Within BEEF-vdW, gamma′-trinickel aluminide (Pm-3m, No. 221) is found to have a rigidity modulus μ of the isotropic aggregate of 83.9 GPa, an isotropic Young's modulus of 217 GPa, a ν_iso of 0.291, an elastic stiffness constant C11 of 234 GPa, an elastic stiffness constant C12 of 143 GPa and an elastic stiffness constant C13 of 143 GPa. As measured, Ni3Al (Pm-3m) has a shear modulus of 77.3 GPa (L1_2), a Young's modulus of 200 GPa, a Poisson's ratio of 0.305 (polycrystal, 298 K), a C11 of 223 GPa (single crystal, 300 K) and a C12 of 148 GPa (L1_2, single crystal, 298 K).
Within vdW-DF3-opt2, zinc-blende CdS (F-43m) is found to have a rigidity modulus μ of the isotropic aggregate of 16.0 GPa, an isotropic Young's modulus of 44.1 GPa, a ν_iso of 0.374, an elastic stiffness constant C11 of 70.1 GPa, an elastic stiffness constant C12 of 52.7 GPa and an elastic stiffness constant C13 of 52.7 GPa. Measurements on CdS (P63mc) find a Poisson's ratio of 0.38. Measurements on CdS (hexagonal, P63mc) find a shear modulus of 15 GPa (polycrystal, 293 K) and a Young's modulus of 42 GPa (polycrystal, 293 K).
Within HSE06+D3, hcp gadolinium is found to have a rigidity modulus μ of the isotropic aggregate of 30.8 GPa, an isotropic Young's modulus of 73.9 GPa, a ν_iso of 0.201, an elastic stiffness constant C11 of 86.9 GPa, an elastic stiffness constant C12 of 26.1 GPa and an elastic stiffness constant C13 of 14.9 GPa. When it is measured, the shear modulus is 22.3 GPa (hcp, 293 K), the Young's modulus is 56.2 GPa (hcp, 293 K), the Poisson's ratio is 0.259 (hcp, 300 K), the C11 is 67.8 GPa (hexagonal, single crystal, 298 K), the C12 is 25 GPa (α, hcp, single crystal, 298 K, adiabatic) and the C13 is 21.32 GPa (hexagonal, single crystal, 298 K).
Within r2SCAN+D4, EuTiO3 (Pm-3m) is found to have a rigidity modulus μ of the isotropic aggregate of 116 GPa, an isotropic Young's modulus of 291 GPa, a ν_iso of 0.255, an elastic stiffness constant C11 of 371 GPa, an elastic stiffness constant C12 of 112 GPa and an elastic stiffness constant C13 of 112 GPa. In the lab, it shows a Young's modulus of 280 GPa (from the resonant ultrasound elastic moduli of Li et al.), a C11 of 307.2 GPa (cubic perovskite, single crystal, 288 K, resonant ultrasound spectroscopy) and a C12 of 107.1 GPa (at 288 K, by resonant ultrasound spectroscopy, on a single crystal).